Calculated properties

Within DFT-LDA, HfTa2Nb2C5 (Imm2) (+1% biaxial strain in the (001) plane) is found to have a density of states within about 0.2 eV of the Fermi energy of 0.305 states/eV per atom.
Al5 In1 N6 (Cm) (+2.4% isotropic strain within the (100) plane) was studied in vdW-DF-cx, where its electron effective mass equals 0.29 m_e.
Within GGA-PBEsol, Ge1 N4 Si2 (I-42d) is found to have a calculated Eg^dir of 3.095 eV.
Within GW (G₀W₀@PBE), Se2 Te1 Y2 (I-4m2) is found to have a calculated energy band gap of 1.39 eV.
ZnSnO2 (P4mm) was studied in MACE-MPA-0+D3(BJ) (machine-learned potential), where its elastic tensor component C11 equals 101.2 GPa, its elastic tensor component C12 equals 63.90 GPa, its elastic tensor component C13 equals 6.47 GPa, its elastic tensor component C33 equals 17.63 GPa and its elastic tensor component C44 equals -1.99 GPa.
Within rVV10, ZrPtS4 (C2/m) (-1.6% uniaxial strain along [001]) is found to have a longest Zr bond length in the first coordination shell of 2.589 Å and a mean ε_trans of 0.543 %.
Within GW (G₀W₀@PBE), antifluorite Li2Te (uniaxial [001] strain of -4.5%) is found to have a calculated Eg^dir of 4.647 eV.
Ni1 Pd1 (P-6m2) was studied in GGA-PBEsol (remark: doubtful), where its Fermi velocity averaged over the Fermi surface equals 2.024 10⁵ m/s.
La1 O3 Y1 (P3m1) was studied in SevenNet-l3i5 (machine-learned potential), where its E_form equals -3.44 eV/atom.
Al1 In1 N6 Sc3 Y1 (Pmm2) (uniaxial [100] strain of -0.8%) was studied in GGA-PBEsol, where its atomic volume equals 11.5 A^3/atom.
N11 Na3 V6 (P4bm) (+3.6% isotropic strain within the (100) plane) was studied in GGA-PBEsol, where its directionally averaged hole effective mass (harmonic mean) equals 1.862 m_e, its strain energy equals 10.33 meV/atom and its mean in-plane normal stress in the tension-positive convention equals 3.411 GPa.
Within GGA-PBEsol, Cd5 Hg1 S2 Se4 (P3m1) is found to have an E_form of -0.51 eV/atom.
Within HSE06 hybrid DFT, O5 Sn1 W1 (Pm) ((001) in-plane biaxial strain of +1.6%, no out-of-plane cell relaxation) is found to have a calculated energy band gap of 1.84 eV.
ordered Cd0.5Zn0.5WO4 (P2) (-3% isotropic strain within the (001) plane) was studied in GGA-PBEsol, where its strain energy equals 15.23 meV/atom and its mean in-plane normal stress in the tension-positive convention equals -6.973 GPa.
Within GGA-PBEsol, Al3 As2 P1 (P3m1) is found to have an E_form of -0.47 eV/atom.
Hf3ZrN4 (Pm-3m) was studied in GGA-PBEsol, where its density of states within about 0.2 eV of the Fermi energy equals 0.310 states/eV per atom.
Within GGA-PBEsol, Mg1 O1 is found to have an atomic volume of 9.4 A^3/atom. As measured, Mg1 O1 (Fm-3m) has a volume of 9.34 Å³/atom (diffraction).
Within GGA-PBEsol, La2 Ni1 O4 (Fmmm) (-2.4% isotropic strain within the (110) plane) is found to have a total magnetic moment per atom of 0.00 μB/atom.
Al6 Ba2 Fe1 O12 (R-3) was studied in r2SCAN meta-GGA, where its total magnetic moment per atom equals 0.19 μB/atom.
Within GGA-PBE, InCu3O2 (Pmma) (at 8 GPa) is found to have an atomic volume of 13.6 A^3/atom.
Within GGA-PBEsol, LaSnAlTiO6 (F-43m) (remark: doubtful: it includes the strain energy of another functional's geometry) is found to have an E_form of -2.81 eV/atom.
ordered Sc0.5Ga0.5N (P3m1) (+5.4% [11-20]/[0001] shear strain) was studied in DFT-LDA, where its directionally averaged hole effective mass (harmonic mean) equals 0.953 m_e.
Within GGA-PBEsol, HfNbO4 (P-4m2) (+3.6% uniaxial strain along [001], other dimensions held) is found to have a calculated energy band gap of 0.00 eV.
ordered ZnS0.25Se0.75 (P-6m2) was studied in SCAN, where its calculated Eg^dir equals 0.993 eV.